orthorhombic GaLi2 [Cmcm, No. 63], neutral lithium monovacancy (14-fold site), Ga-rich limit, 36-atom supercell
functional: GGA-PBEsol
formation enthalpy: 0.30 eV

monoclinic AlIn6P3Sb4 [Cm, No. 8], silicon on the indium site (site 4 of 6), 1/18 substitution
functional: GGA-PBEsol
unit-cell parameter a: 7.551 angstrom
lattice parameter b: 4.383 angstrom
lattice parameter c: 25.03 angstrom
mean dopant-site bond length (CN = 4): 2.431 angstrom
volume change per atom: -0.931 %

Cd3ZnTe4 [P-43m], Au substituting for Zn, 1 in 4
functional: SCAN
remark: doubtful: it includes the strain energy of another functional's geometry
ΔE_sub: 1.31 eV

trigonal In2AlGa3N6 [P31m, No. 157]
functional: WC
average electron effective mass: 0.13 mₑ

Bi2Se2Te, ultrathin sheet
functional: GGA-PBEsol
ionisation energy: 5.94 eV

(010)-oriented orthorhombic HfSiO4 surface [Cmmm, No. 65], film 9.8 angstroms in thickness
functional: HSE06@PBE
CBM depth below vacuum: 5.10 eV

orthorhombic PtRu3 [Pmm2, No. 25], zinc on the platinum site, dopant: Zn, 25%
functional: r2SCAN meta-GGA
density of states within about 0.4 eV of the Fermi energy: 0.982 states/eV per atom

(11-20)-oriented hexagonal SiC surface [P-6m2, No. 187], film 6.2 angstroms in thickness
functional: vdW-DF
ionisation energy: 5.21 eV
experimental value: SiC (phase not stated): ionisation energy = 6.46 eV (p-type; sum of electron affinity and band gap)

monoclinic Hf2GeSi3N8 [Pm, No. 6]
functional: GGA-PBE
ρ_calc: 5.799 g/cc
mean distance to the closest neighbouring atom: 1.807 angstrom
unit-cell parameter a: 7.914 angstrom
lattice parameter b: 3.108 angstrom
lattice parameter c: 8.037 angstrom
conventional unit cell angle β: 114.9 degrees

orthorhombic Al5PAs4 [Imm2, No. 44]
functional: DFT-LDA
remark: doubtful: it includes the strain energy of another functional's geometry
enthalpy of formation: -0.49 eV/atom

gamma-TiAl [P4/mmm], (110) surface, 10.0 Å film
functional: r2SCAN meta-GGA
density of states within about 0.2 eV of the Fermi energy: 0.806 states/eV per atom

Li3Cd [Fm-3m], (110) surface, 7.0 Å film
functional: PBEsol+D3
remark: doubtful: it includes the strain energy of another functional's geometry
specific surface energy: 0.86 J m⁻²

antifluorite Be2B, aluminum on the beryllium site, 1/32 substitution
functional: r2SCAN meta-GGA
remark: doubtful: it includes the strain energy of another functional's geometry
ΔE_sub: -0.19 eV

monoclinic AlGaSe3 [Cc, No. 9]
functional: RPBE+D3
atomic volume: 25.2 Å³ per atom

ZrN [P63/mmc], (10-10) surface, 11.0 Å film
functional: WC
specific surface energy: 2.51 J m⁻²

(11-20)-oriented hexagonal ScY surface [P-6m2, No. 187], film 6.9 angstroms in thickness
functional: GGA-PBE
workfunction: 2.18 eV

monoclinic SnGe2SiO8 [Pm, No. 6]
functional: rVV10
average electron effective mass: 0.23 mₑ

hexagonal TaSe2 [P63/mmc, No. 194], ultrathin sheet, thickness of 2 layers
functional: optB88-vdW
workfunction: 5.56 eV
experimental value: TaSe2 (P63/mmc): work function = 5.5 eV (film, 4 layers, in-situ ultraviolet photoemission)

cubic Cu3S4 [Fd-3m, No. 227]
functional: r2SCAN meta-GGA
density of states within about 0.4 eV of the Fermi energy: 0.785 states/eV per atom

trigonal B6N3Sb2P [P31m, No. 157]
functional: PBE+rVV10L
remark: doubtful: it includes the strain energy of another functional's geometry
mixing energy relative to B2NP and B2NSb in the P3m1 structure: 52.52 meV per atom

monoclinic MoW3S5TeSe2 [Pm, No. 6]
functional: GLLB-SC
directional harmonic mean hole mass ⟨1/m_h*⟩⁻¹: 0.956 mₑ

(111)-oriented cubic Cu2O surface [Pn-3m, No. 224], film 10.0 angstroms in thickness
functional: GGA-PBE
calculated smallest valence-to-conduction band gap at the same k-point: 0.524 eV
experimental value: bulk Cu2O (cuprite, Pn-3m): band gap = 2.1 eV

CaBaS2 [R-3m], (11-20) surface, 8.5 Å film
functional: HSE06@PBE
CBM depth below vacuum: 1.58 eV

monoclinic AlGa [Cm, No. 8]
functional: GGA-PBEsol
atomic volume: 16.9 Å³ per atom